B20 GeRu, $\mathrm{Be_{Ru}}$ defect, 25% Be doping by DFT (r2SCAN) -> a-axis lattice constant 4.816 angstrom, average nearest-neighbor distance at the 13-coordinate dopant site 2.775 angstrom, volumetric strain based on volume per atom -2.597 %
hexagonal Co$_3$Ir$_2$ [No. 187], $\mathrm{Ni_{Ir}}$ defect (site 1 of 2), 25% Ni doping by DFT (PBEsol) -> a-axis lattice constant 2.601 angstrom, unit-cell edge length c 20.14 angstrom, average nearest-neighbor distance at the 12-coordinate dopant site 2.522 angstrom, volumetric strain based on volume per atom -2.843 %
orthorhombic Mo$_2$S$_8$TaV [No. 25], $\mathrm{In_{Mo}}$ defect (site 2 of 2), 1 of 4 replaced by r2SCAN+rVV10 -> a-axis lattice constant 3.290 angstrom, unit-cell parameter b 12.21 angstrom, unit-cell edge length c 5.651 angstrom, average nearest-neighbor distance at the 6-coordinate dopant site 2.568 angstrom, volumetric strain based on volume per atom 3.656 %
orthorhombic ClH$_2$LuO$_2$ [No. 62], $\mathrm{N_{O}}$ defect (site 2 of 2), 6.25% N doping by hybrid DFT (HSE06) -> a-axis lattice constant 12.93 angstrom, unit-cell parameter b 3.522 angstrom, unit-cell edge length c 6.234 angstrom, mean distance between the dopant and the closest atom 1.019 angstrom, volumetric strain based on volume per atom 1.148 %
corundum-type titanium(III) oxide [No. 167], $\mathrm{Pd_{Ti}}$ defect, 1 of 16 replaced by DFT (r2SCAN) -> a-axis lattice constant 5.085 angstrom, unit-cell edge length c 13.91 angstrom, average nearest-neighbor distance at the 6-coordinate dopant site 2.517 angstrom, volumetric strain based on volume per atom 0.633 %
tetragonal Co$_9$Si$_2$Y [No. 141] by DFT (r2SCAN) -> a-axis lattice constant 9.534 angstrom, unit-cell edge length c 6.445 angstrom
tetragonal CsK$_2$O$_4$Os [No. 119], $\mathrm{Re_{Os}}$ defect, 1 of 4 replaced by DFT (r2SCAN) -> a-axis lattice constant 6.441 angstrom, unit-cell edge length c 7.694 angstrom, average nearest-neighbor distance at the 4-coordinate dopant site 1.828 angstrom, volumetric strain based on volume per atom 0.446 %
monoclinic CdNa$_2$O$_4$Pb [No. 10] by DFT (r2SCAN) -> a-axis lattice constant 5.773 angstrom, unit-cell parameter b 3.335 angstrom, unit-cell edge length c 5.779 angstrom
tetragonal NbSe$_8$Ta [No. 89], $\mathrm{S_{Se}}$ defect, 6.25% S doping by DFT (r2SCAN) (remark: doubtful: the cells may differ in a second way, such as a distortion that only some of them made, so their differences needn't come from the stated change) -> a-axis lattice constant 5.947 angstrom, unit-cell edge length c 6.448 angstrom, volumetric strain based on volume per atom -0.463 %
rhombohedral Ba$_3$NaO$_6$Ru [No. 167], $\mathrm{Cs_{Ba}}$ defect, 1 of 12 replaced by DFT (r2SCAN) (remark: not the ground state) -> a-axis lattice constant 10.20 angstrom, unit-cell edge length c 11.88 angstrom, average nearest-neighbor distance at the 8-coordinate dopant site 2.929 angstrom, volumetric strain based on volume per atom 1.239 %
ε-dititanium nitride [No. 136], $\mathrm{Ce_{Ti}}$ defect, 12.5% Ce doping by DFT (r2SCAN) -> a-axis lattice constant 5.085 angstrom, unit-cell edge length c 3.101 angstrom, average nearest-neighbor distance at the 3-coordinate dopant site 2.355 angstrom, volumetric strain based on volume per atom 8.786 %
monoclinic CuSb$_5$Ti$_{10}$ [No. 5] by DFT (r2SCAN) -> a-axis lattice constant 11.70 angstrom, unit-cell parameter b 10.47 angstrom, unit-cell edge length c 5.219 angstrom
rhombohedral C$_2$HfTa [No. 166] by DFT (r2SCAN) -> a-axis lattice constant 3.207 angstrom, unit-cell edge length c 15.79 angstrom
C15 Co$_2$Yb by DFT (PBEsol) (remark: doubtful) -> a-axis lattice constant 6.881 angstrom [measured: a = 7.06 Å (C15 Cu2Mg type)]
orthorhombic Hf$_2$O$_8$TiV [No. 47], $\mathrm{Ta_{Hf}}$ defect (site 1 of 2), 1 of 6 replaced by DFT (PBEsol) -> a-axis lattice constant 3.083 angstrom, unit-cell parameter b 6.591 angstrom, unit-cell edge length c 6.617 angstrom, average nearest-neighbor distance at the 6-coordinate dopant site 1.986 angstrom, volumetric strain based on volume per atom -0.313 %
orthorhombic MnO$_8$Sc$_2$Te [No. 65], substitutional vanadium on the Te site, 1 of 4 replaced by DFT (r2SCAN) -> a-axis lattice constant 6.486 angstrom, unit-cell parameter b 6.763 angstrom, unit-cell edge length c 6.074 angstrom, average nearest-neighbor distance at the 6-coordinate dopant site 1.893 angstrom, volumetric strain based on volume per atom -1.106 %
triclinic CaGa$_4$ [No. 2] by DFT (r2SCAN) -> a-axis lattice constant 4.323 angstrom, unit-cell parameter b 4.323 angstrom, unit-cell edge length c 6.070 angstrom
hexagonal AlB$_2$ (aluminum diboride) [No. 191], $\mathrm{Co_{Al}}$ defect, 1 of 18 replaced by DFT (r2SCAN) -> a-axis lattice constant 2.993 angstrom, unit-cell edge length c 3.243 angstrom, average nearest-neighbor distance at the 12-coordinate dopant site 2.373 angstrom, volumetric strain based on volume per atom -0.755 %
MnPt5P [P4/mmm] by DFT (PBEsol) -> a-axis lattice constant 3.892 angstrom, unit-cell edge length c 6.847 angstrom, crystal density 16.99 g/cm^3, avg. NN distance r$_{NN}$ 2.517 angstrom, average distance from P to its 8 nearest neighbors 2.423 angstrom [measured: a = 3.896, c = 6.931 Å (anti-CeCoIn5-type tetragonal, XRD)]
Ag8Ga [I4/mmm] by DFT (r2SCAN) -> a-axis lattice constant 8.638 angstrom, unit-cell edge length c 4.128 angstrom
Fr2TlAlF6 [Fm-3m] by DFT (r2SCAN) -> a-axis lattice constant 9.135 angstrom
monoclinic Be$_2$HgS$_4$Zn [No. 8] by DFT (r2SCAN) -> a-axis lattice constant 12.53 angstrom, unit-cell parameter b 3.687 angstrom, unit-cell edge length c 6.438 angstrom
Mg5Cu4Zn [P4/mmm] by DFT (r2SCAN) -> a-axis lattice constant 3.124 angstrom, unit-cell edge length c 15.92 angstrom, crystal density 4.716 g/cm^3, avg. NN distance r$_{NN}$ 2.711 angstrom, shortest interatomic distance 2.699 angstrom
Ga7P6As [R3], Si substituting for Ga (site 3 of 3), 1 in 14 by DFT (r2SCAN) -> a-axis lattice constant 10.23 angstrom, unit-cell edge length c 9.467 angstrom, average nearest-neighbor distance at the 4-coordinate dopant site 2.302 angstrom, volumetric strain based on volume per atom -0.818 %
tetragonal Fe$_2$Ni$_3$PtV$_2$ [No. 107] by DFT (PBEsol) -> a-axis lattice constant 3.577 angstrom, unit-cell edge length c 14.66 angstrom, crystal density 10.35 g/cm^3, avg. NN distance r$_{NN}$ 2.508 angstrom, average distance from Fe to its 12 nearest neighbors 2.537 angstrom
Ca5Mg4Y [P4/mmm] by DFT (r2SCAN) -> a-axis lattice constant 3.910 angstrom, unit-cell edge length c 21.40 angstrom
tetragonal Ga$_4$Ir$_3$Pt [No. 123] by DFT (r2SCAN) -> a-axis lattice constant 2.902 angstrom, unit-cell edge length c 13.43 angstrom, crystal density 15.43 g/cm^3, avg. NN distance r$_{NN}$ 2.634 angstrom, shortest interatomic distance 2.618 angstrom
bridgmanite (magnesium metasilicate) [No. 62], $\mathrm{Ti_{Mg}}$ defect, 1 of 8 replaced by hybrid DFT (HSE06) -> a-axis lattice constant 4.931 angstrom, unit-cell parameter b 6.891 angstrom, unit-cell edge length c 4.806 angstrom, average nearest-neighbor distance at the 8-coordinate dopant site 2.251 angstrom, volumetric strain based on volume per atom 1.009 %
monoclinic Se$_4$TiZr [No. 10], $\mathrm{Ta_{Ti}}$ defect, 1 of 4 replaced by r2SCAN+D3(BJ) -> a-axis lattice constant 6.119 angstrom, unit-cell parameter b 3.654 angstrom, unit-cell edge length c 6.349 angstrom, average nearest-neighbor distance at the 6-coordinate dopant site 2.588 angstrom, volumetric strain based on volume per atom -0.061 %
tetragonal Ca$_2$CuLa [No. 99] by DFT (r2SCAN) -> a-axis lattice constant 3.656 angstrom, unit-cell edge length c 9.688 angstrom
ScSe$_2$, (001) surface slab, ~10 Å thick by DFT (PBEsol) -> a-axis lattice constant 3.819 angstrom, unit-cell parameter b 13.92 angstrom, avg. NN distance r$_{NN}$ 2.529 angstrom, thickness excluding van der Waals radii 8.782 angstrom
trigonal BiCl$_6$CsMn [No. 149] by DFT (PBEsol) -> a-axis lattice constant 6.828 angstrom, unit-cell edge length c 7.578 angstrom